r2SCAN+rVV10+SOC gives Au substituting for Pd (12-fold site) in Pd7SnP2 (Fmmm) (1 in 21) (remark: doubtful: it includes the strain energy of another functional's geometry) a substitution energy E_sub of 0.88 eV.

BEEF-vdW gives Co5NiGe2Si4 (Pmm2) a N(E) within ~0.4 eV of EF of 0.599 states/eV per atom, a spin polarization ratio near the Fermi energy of -28.57 % and a largest single-site spin moment (m_max) of 0.651 μB.

r²SCAN predicts that a neutral La vacancy in LaAgOSe (P4/nmm) (32-atom cell) has an average outward displacement of the defect's nearest neighbors of 0.262 angstrom and a maximum host-atom displacement of 0.262 angstrom.

LDA predicts that a neutral Ge vacancy (site 7 of 9) in Ge9Si2C (P3m1) (48-atom cell) has a N(E) within ~0.4 eV of EF of 0.138 states/eV per atom.

r2SCAN+rVV10 gives a neutral Ta vacancy (site 3 of 3) in Ta3Mo2Cr3N4 (P4mm) (48-atom cell) (remark: doubtful) a N(E) within ~0.4 eV of EF of 0.349 states/eV per atom, a spin polarization ratio near the Fermi energy of -5.03 %, a net spin magnetization integrated over the cell of 7.725 μB and a largest single-site spin moment (m_max) of 2.227 μB.

GGA-PBEsol gives AlMgZnSbO6 (R3) a direction-averaged hole mass mh (harmonic mean) of 1.962 m0, a G_Hill of 97.64 GPa, an E_VRH of 250.8 GPa, an elastic stiffness coefficient c11 of 356.7 GPa, an elastic stiffness coefficient c12 of 141.7 GPa and an elastic stiffness coefficient c13 of 115.1 GPa.

SevenNet-l3i5 (machine-learned potential) gives Ni12AlAgCu2 (P-1) a G_Hill of 62.07 GPa, an E_VRH of 168.2 GPa, a highest Γ-point phonon frequency of the simulation cell of 311.5 cm⁻¹, a mixing energy relative to Ni6AgCu and Ni6AlCu in the C2/m structure of -0.203 meV/atom, a ν_VRH of 0.355 and a longitudinal wave speed cL in a polycrystal of 5.620 km/s.

rev-vdW-DF2 gives the (100) surface of BaCuAs (I41md) (4.4 Å film) (remark: doubtful: it includes the strain energy of another functional's geometry) a surface energy per unit area of 0.81 J/m2.

r²SCAN gives Ru substituting for Zn (site 2 of 2) in 4H-ZnS (P63mc) (1 in 16) a net spin magnetization integrated over the cell of 2 μB and a largest single-site spin moment (m_max) of 1.320 μB.

GGA-PBEsol predicts that Sr3Ga2As4 (C2/c) has a volume of 26.4 Å³ per atom.

When Sb2SSe2 (alloy, Pnma) is measured, the band gap is 1.25 eV (nanostructure, optical absorption). HSE06+D3(BJ) predicts that Cl on the S site in Sb2SSe2 (R3m) (1 in 7) has a theoretical max. energy gap near EF of 0.544 eV and a theoretical ε(lowest unoccupied) − ε(highest occupied) of 0.000 eV.

SG4 predicts that a neutral Sn-on-Mg antisite (14-fold site) in Mg4PdAg2Sn (R-3m) (32-atom cell, from the pure elements) (remark: doubtful: it includes the strain energy of another functional's geometry) has a formation energy of 0.25 eV.

GGA-PBEsol predicts that the (010) face of SrYCuS3 (P2_1/m) (3.9 Å film) has an ionization potential of 4.87 eV.

HSE predicts that the neutral In self-interstitial in ordered In0.625Ga0.125Al0.25As (Pm) (32-atom cell, from the pure elements) (remark: doubtful: it includes the strain energy of another functional's geometry) has a formation energy of 2.65 eV.

HSE predicts that the (001) face of NaCuF3 (Pnma) (5.4 Å film) has a surface energy per unit area of 0.27 J/m2.

r2SCAN+D3(BJ)-ATM+SOC predicts that a neutral S antisite on the Se site (site 2 of 9) in Ta4MoSSe9 (R3m) (45-atom cell, from the pure elements) (remark: doubtful: it includes the strain energy of another functional's geometry) has a formation energy of -0.55 eV.

revTPSS gives Mg2NiAl3 (P6_3/mmc) a ΔHf of -0.22 eV atom⁻¹.

HISS predicts that the (100) face of Cu2ZnAl2 (Pmmn) (8.1 Å film) has a WF of 4.60 eV.

MACE-MPA-0+D3(BJ) (machine-learned potential) predicts that Cl on the Se site in TiSn3S6Se2 (R-3m) (1 in 4) has a substitution energy E_sub of -1.10 eV.

GGA-PBEsol predicts that a neutral Zr-on-Cr antisite in Zr2Ti2CrN5 (R3m) (40-atom cell) (remark: doubtful) has a net spin magnetization integrated over the cell of 5.68 μB.

r²SCAN predicts that PdNF (P-1) (remark: doubtful: it relaxed to a cell whose proportions differ from the given one's by over 8%) has a N(E) within ~0.4 eV of EF of 0.226 states/eV per atom.

M11 gives N on the S site (site 4 of 4) in CsCrP2S7 (C2) (1 in 28) a theoretical max. energy gap near EF of 6.557 eV, a theoretical ε(lowest unoccupied) − ε(highest occupied) of 6.557 eV, a net spin magnetization integrated over the cell of 11 μB and a largest single-site spin moment (m_max) of 3.124 μB.

PBEsol+DMFT predicts that the (100) face of LaRhGeO (P4/nmm) (10.3 Å film) has a long-time d-shell moment in the paramagnet (maximum over sites) of 0.049 μB, a largest instantaneous d-electron local moment of 1.198 μB and a quasiparticle mass enhancement of 1.048.

r²SCAN predicts that VMoTaO6 (P-42_1m) has a ΔHf of -2.60 eV atom⁻¹.